First-principles data

1. fluorite-type CoSi2 (Fm-3m): SCAN electronic density of states near the Fermi level (within about 0.2 eV) 0.322 states/eV per atom, ⟨vF⟩ 7.881 10⁵ m/s
2. TiMgO₃ (I4/mcm): rigid-ion Morse (force field) V/N 10.6 Å^3/atom [measured: TiMgO3 (R-3): volume 10.25 Å³/atom (diffraction)]
3. HfZrO4 (Pc), +1% biaxial strain in the (001) plane: PET-OMat-S (machine-learned potential) V/N 11.6 Å^3/atom
4. TiZr₂SiO₈ (Cmmm): PBEsol calculated band gap 1.59 eV
5. Zr₂TiHfO₈ (I4̄2m), (001) plane strained biaxially by +2.25%, remaining dimensions unchanged: PBEsol (remark: without LO-TO splitting) maximum zone-center phonon frequency (no LO-TO splitting) 702 cm-1
6. NbTa₃S₇Se (P3m1): r2SCAN+SOC (remark: doubtful) electronic density of states near the Fermi level (within about 0.4 eV) 0.613 states/eV per atom
7. zincblende GaN: optB88-vdW calculated minimum direct energy gap 1.597 eV [measured: band gap 3.3 eV (zincblende, 0 K)]
8. α-MoSi₂ (I4/mmm): PBEsol a-axis lattice constant 3.190 angstrom, unit cell dimension c 7.821 angstrom, mass per unit volume 6.347 g/cm3, avg. NN distance rNN 2.586 angstrom [measured: a = 3.206, c = 7.845 Å (C11b), density 6.3 g/cm³ (theoretical (full) density)]
9. GaB₅P₃As₃ (P3m1), +0.5% [0001] uniaxial strain: PBEsol a-axis lattice constant 3.345 angstrom, unit cell dimension c 17.08 angstrom, mass per unit volume 4.429 g/cm3, avg. NN distance rNN 2.039 angstrom, shortest Ga–neighbor distance in the first coordination shell 2.303 angstrom, distance from gallium to the furthest atom in its first coordination sphere 2.416 angstrom
10. ordered Sc₀.₅Al₀.₅N (R3̄m): PBE incompressibility 219 GPa
11. CdHgSeTe (Pmm2), -3% biaxial strain in the (001) plane: PET-OMat-S (machine-learned potential) V/N 32.7 Å^3/atom
12. Ni₆Ca₄O₁₃ (Fmm2): PBE+U maximum local spin moment 2.070 μ_B
13. β-quartz SiO₂, -1.5% [11̄00] uniaxial strain: PBEsol mean transverse normal strain 0.485 %
14. Ga₂AlAs₃ (I4̄m2): PBEsol mass per unit volume 4.750 g/cm3, avg. NN distance rNN 2.455 angstrom, a-axis lattice constant 4.013 angstrom, unit cell dimension c 16.99 angstrom, avg. NN distance at the As site (4 neighbors) 2.455 angstrom
15. orthorhombic perovskite PbBaO₃: GLLB-SC calculated band gap 0.44 eV
16. Zr3Al3C5 (P63/mmc): SCAN electronic density of states near the Fermi level (within about 0.4 eV) 0.086 states/eV per atom
17. Sn₈ZnNi (C222): PBE a-axis lattice constant 6.460 angstrom, lattice parameter b 11.88 angstrom, unit cell dimension c 6.478 angstrom, mass per unit volume 7.174 g/cm3, avg. NN distance rNN 2.758 angstrom, shortest Zn–neighbor distance in the first coordination shell 2.894 angstrom
18. TaCu₃Te₃Se (R3m), (101̄0)-plane biaxial strain: -2.4%: PBEsol V/N 23.6 Å^3/atom
19. LiCoPO4 (Pnma): PBE (remark: doubtful) calculated band gap 0.30 eV [measured: optical gap 4.6 eV (powder, main absorption edge in diffuse reflectance)]
20. ordered InSe₀.₅S₀.₅, isolated sheet: HSE06@PBE (remark: doubtful) ionisation energy 6.77 eV
21. Bi₂Te₂Se, isolated sheet, ε_biax = +2% in plane: MS2 (remark: doubtful) ionisation energy 6.15 eV
22. 3R-MoS₂ (R3m), at 0.5 GPa: GW (G0W0@PBEsol) calculated band gap 1.08 eV
23. L12 AuAg3 (Pm-3m): PBE lowest zone-centre optic mode frequency (negative when imaginary) 92.68 cm-1
24. AlGaO₃ (Pm3̄m): r2SCAN V/N 9.5 Å^3/atom
25. B27 FeB: LDA total magnetic moment per atom 0.57 μB/atom [measured: saturation moment per atom 0.56 μB (FeB type, bulk magnetic measurements)]
26. Ni₂ThGe₂ (I4/mmm), (001)-plane biaxial strain: -0.75%: SevenNet-l3i5 (machine-learned potential) (remark: without LO-TO splitting) maximum zone-center phonon frequency (no LO-TO splitting) 233 cm-1
27. α-Si₃N₄, (0001)-plane biaxial strain: -0.75%: GFN1-xTB (tight binding) V/N 11.3 Å^3/atom [measured: unstrained Si3N4 (P31c): volume 10.49 Å³/atom (diffraction)]
28. TaSi₂C₃ (P3m1): MACE-MPA-0 (machine-learned potential) incompressibility 180 GPa
29. ordered Mg₀.₅Cd₀.₅S (R3m), (0001)-plane biaxial strain: -1%: RPBE V/N 25.4 Å^3/atom
30. Al₂CuGd (R3̄m): PBE+U a-axis lattice constant 5.517 angstrom, unit cell dimension c 25.29 angstrom
31. Al₂GaN₃ (Cmc2₁), (001)-plane biaxial strain: -0.8%: PBEsol energy relative to the unstrained structure 1.953 meV per atom, mean in-plane normal stress in the tension-positive convention -3.672 GPa
32. B2 AlIr, at 2 GPa: revTPSS calculated band gap 0.00 eV